Q: What does SevenNet-l3i5 (machine-learned potential) give for InGa2N3 in Cmc21?
A: The mean atomic volume is 13 A^3/atom.

Q: What does PET-OMat-S (machine-learned potential) give for monoclinic Sn₄S₅Se₃ in Cm?
A: The mean atomic volume is 26 A^3/atom.

Task: estimate the LDA result for hexagonal GaBNP in P6̄m2 (ε_biax = -0.5% in the (0001) plane).
Answer: mean atomic volume 15 A^3/atom

Q: What does PET-OMat-S (machine-learned potential) give for Ni2In-type InCu₂?
A: The mean atomic volume is 15 A^3/atom.

Task: estimate the GGA-PBE result for rhombohedral ZnMn₂CdTe₄ in R3m (uniaxially strained by +1.6% along [112̄0]).
Answer: mean atomic volume 33 A^3/atom

Q: What does GGA-PBEsol give for cubic NbTiBaLiO₆ in F4̄3m?
A: The mean atomic volume is 12 A^3/atom.

Q: What does MACE-MPA-0 (machine-learned potential) give for tetragonal NbHf₃O₈ in P4̄m2?
A: The mean atomic volume is 11 A^3/atom.

Q: What does r²SCAN give for tetragonal Sn₂AlGaMn₂ in P4mm?
A: The mean atomic volume is 19 A^3/atom.

Task: estimate the r2SCAN+rVV10 result for orthorhombic CoRhRuTa in Pmmm.
Answer: mean atomic volume 14 A^3/atom

Task: estimate the GGA-PBE result for hexagonal ZrNbN₂ in P6̄m2.
Answer: mean atomic volume 11 A^3/atom

Task: estimate the LDA result for β-SiBr₄ (uniaxially strained by +1.5% along [001]).
Answer: mean atomic volume 30 A^3/atom
In experiments on unstrained SiBr4 (P21/c), the volume is 33.91 Å³/atom (147 K, diffraction).

Q: What does PBE+D3(BJ) give for orthorhombic Ir₂ClBr₅ in Amm2?
A: The mean atomic volume is 27 A^3/atom.

Q: What does rVV10 give for trigonal Pt₂Si₃C₃Sn₂ in P3m1 (ε_biax = +2.4% in the (112̄0) plane)?
A: The mean atomic volume is 16 A^3/atom.

Task: estimate the GGA-PBEsol result for cubic MoP in Fm3̄m.
Answer: mean atomic volume 15 A^3/atom
When MoP (P-6m2) is measured, the volume is 14.35 Å³/atom (diffraction).

Task: estimate the WC result for orthorhombic WHfO₅ in Pmma (external pressure of 10 GPa).
Answer: mean atomic volume 12 A^3/atom

Q: What does WC give for rutile VO2 in P42/mnm (spins alternating (101) planes)?
A: The mean atomic volume is 10 A^3/atom.
Experimentally, VO2 (P42/mnm) has a volume of 9.77 Å³/atom (diffraction).